Calculated properties

According to r²SCAN+D3(BJ)-ATM, Ca₂Pt₃Rh [R3̄m] has an electronic density of states near the Fermi level (within about 0.4 eV) of 0.480 states/eV per atom. According to GGA-PBEsol, a neutral platinum monovacancy (site 3 of 3) in AgPt₅Zn₆ [Cmmm] (36-atom cell) has an electronic density of states near the Fermi level (within about 0.4 eV) of 0.229 states/eV per atom. At the PET-OMAD-S+D3(BJ) (machine-learned potential) level, CdCl₆InRb [P312] (remark: without LO-TO splitting) shows a highest optical phonon frequency at Γ of 270 1/cm. At the GGA-PBEsol level, L12 CrNi₃ shows an a-axis length of 3.496 angstrom, a density of 8.862 g/cm³, a nearest-neighbor distance averaged over all atoms of 2.472 angstrom and an average bond length from Ni to its 12 closest atoms of 2.472 angstrom. According to WC, Cu2InGaSe2Te2 [C2] has a computed E_LUMO − E_HOMO of 0.000 eV. According to r²SCAN, the (010) facet of Ge₂La₃Ni₃ [Cmcm] (10.3 Å film) has an electronic density of states near the Fermi level (within about 0.2 eV) of 0.674 states/eV per atom. According to r²SCAN, molybdenum-site ruthenium in A15 AlMo₃ [Pm3̄n] (1 in 24) has an electronic density of states near the Fermi level (within about 0.4 eV) of 0.466 states/eV per atom. At the GW (G₀W₀@r²SCAN) level, Rh substituting for Cu in CuCNS [P63mc] (5.56% Rh) (remark: doubtful) shows a computed largest energy gap near the Fermi level of 1.570 eV. Measurements on undoped CuCNS (P63mc) find a band gap of 3.6 eV. At the GGA-PBEsol level, the (101̄0) facet of C14 Laves phase KNa₂ (12.7 Å film) (remark: doubtful) shows an electronic density of states near the Fermi level (within about 0.2 eV) of 0.541 states/eV per atom. At the r²SCAN+rVV10 level, copper-site nickel in CuGaHg₂Te₄ [I4̄2m] (1 in 4) shows a net μ_spin per cell of 1.073 μ_B and a max. atomic spin moment m_s of 0.810 μ_B. At the HSE06 level, a neutral antimony-on-scandium antisite in Ag₂SbSc [P4/mmm] (32-atom cell, from the pure elements) (remark: doubtful: it includes the strain energy of another functional's geometry) shows a formation energy E_f of 3.58 eV. According to MACE-MPA-0 (machine-learned potential), Co₄FeNi₁₂Pt [P1̄] has a formation energy from the elements of -0.02 eV per atom. According to GGA-PBEsol, a slab cut parallel to the (001) plane of Cu₄MgP₂ (about 9 Å thick (on the ordered crystal's own axes), with Cd for the outermost Mg) has a nearest-neighbor distance averaged over all atoms of 2.300 angstrom, a vertical distance between the top and bottom atoms of 7.901 angstrom and a shortest interatomic distance between a substituted site and the remainder of the film of 2.505 angstrom. At the HSE06 level, a neutral tungsten monovacancy in Ti₃W [Cmcm] (32-atom cell) shows an electronic density of states near the Fermi level (within about 0.4 eV) of 0.844 states/eV per atom. According to PET-MAD-S 1.6 (machine-learned potential), Au6MgCu7 [Amm2] has a mean atomic volume of 14.6 Å^3/atom. According to MACE-MPA-0 (machine-learned potential), PbYb [P4/mmm] has a formation energy from the elements of -0.55 eV per atom. When PbYb (P4/mmm) is measured, the formation enthalpy is -130 kJ/mol (300 K, direct synthesis calorimetry).